r2SCAN+rVV10 run on Lu2TeO6 in P42/mnm finished: calculated bandgap = 3.51 eV
hybrid DFT (HSE06) run on RuSe2 in P21/m finished: calculated bandgap = 0.88 eV; vs experiment: RuSe2 (Pa-3): optical gap = 1.0 eV (298 K)
DFT (PBE) run on Ce2Mn2Cu6Zn9 in R-3m finished: calculated bandgap = 0.00 eV
hybrid DFT (HSE06) run on Cs2ThMoO6 in Fm-3m, #225 finished: volume per atom = 15.8 Å^3/atom
HSEsol run on LiMg2AlTe4 in Pc, #7 finished: calculated bandgap = 3.05 eV
DFT (r2SCAN) run on Na2PdCl4 in P4/ncc, #130 finished: theoretical density = 2.85 g cm⁻³, energy above the lowest-energy combination of other phases = -2 meV/atom, cohesive energy of the solid = 3.12 eV per atom
hybrid DFT (HSE06) run on BaZrN2 in P4/nmm, #129 finished: net magnetic moment μ = 0.00 μB/atom
r2SCAN+U run on FeTaCl2F6 in P4/m, #83 finished: net magnetic moment μ = 0.00 μB/atom
optB86b-vdW run on LiReO4 in I-4, #82 finished: volume per atom = 20.5 Å^3/atom; vs experiment: LiReO4 (P-1): volume = 14.47 Å³/atom (diffraction)
r2SCAN+rVV10 run on ordered K0.5Na0.5MnO2 in C2/m, #12 finished: formation enthalpy = -2.05 eV per atom
r2SCAN+rVV10 run on Bi4O4TeCl in Cmmm, #65 finished: net magnetic moment μ = 0.00 μB/atom
DFT (r2SCAN) run on RbNb3O2N4 in Immm finished: calculated bandgap = 1.51 eV
DFT (r2SCAN) run on Co4Fe3S8 in P222, #16 finished: net magnetic moment μ = 0.13 μB/atom
DFT (PBE) run on KCuTiS3 in Cmcm finished: volume per atom = 20.6 Å^3/atom
r2SCAN+rVV10 run on NaGeBr3 in Cc, #9 finished: volume per atom = 28.2 Å^3/atom
hybrid DFT (HSE06) run on Pb2MgF6 in I4/mmm, #139 finished: calculated bandgap = 6.11 eV
r2SCAN+U run on KScV3O5 in Pm, #6 finished: calculated bandgap = 1.34 eV
hybrid DFT (HSE06) run on YCuTe2 in P3m1, #156 finished: calculated minimum vertical gap between the valence and conduction bands = 2.13 eV
hybrid DFT (HSE06) run on TiAuIn in F-43m, #216 finished: calculated minimum vertical gap between the valence and conduction bands = 1.16 eV
HSEsol run on Cd2SiTe4 in I-4 finished: volume per atom = 31.6 Å^3/atom
r2SCAN+rVV10 run on Na3VSe4 in I-43m, #217 finished: G = 4 GPa, Young's modulus = 12 GPa
r2SCAN+U run on CrF2 in I4/mcm, #140 finished: volume per atom = 14.3 Å^3/atom; vs experiment: CrF2 (P21/c): volume = 12.96 Å³/atom (diffraction)
DFT (r2SCAN) run on RbNp3O8 in Cm, #8 finished: volume per atom = 17.5 Å^3/atom
r2SCAN+rVV10 run on CsCd4Sb3 in P4/mmm, #123 finished: volume per atom = 31.7 Å^3/atom
r2SCAN+rVV10 run on CsAuBiAs in Cmc2_1, #36 finished: theoretical density = 7.63 g cm⁻³, cohesive energy of the solid = 2.87 eV per atom
DFT-LDA run on VSiP in P4/nmm finished: formation enthalpy = -0.63 eV per atom
hybrid DFT (HSE06) run on LiPaO3 in R3c, #161 finished: calculated minimum vertical gap between the valence and conduction bands = 5.27 eV
hybrid DFT (HSE06) run on LiAlF4 in F-43m, #216 finished: formation enthalpy = -3.47 eV per atom
linear response in r2SCAN run on SmCd3 in Pm-3m finished: λep (r2SCAN) = 0.96
G0W0 from r2SCAN (with r2SCAN's spin-orbit coupling added) run on Sr2HgF6 in P-3m1 finished: calculated spin-orbit-corrected G0W0 minimum direct gap = 5.54 eV, calculated ΔEg (direct minus fundamental, SOC-corrected G0W0) = 0.17 eV
hybrid DFT (HSE06) run on Sr4Ag2C6Se5 in P-1 finished: calculated bandgap = 0.00 eV
DFT (PBE) run on LaYB8 in Cmmm finished: bulk modulus = 174 GPa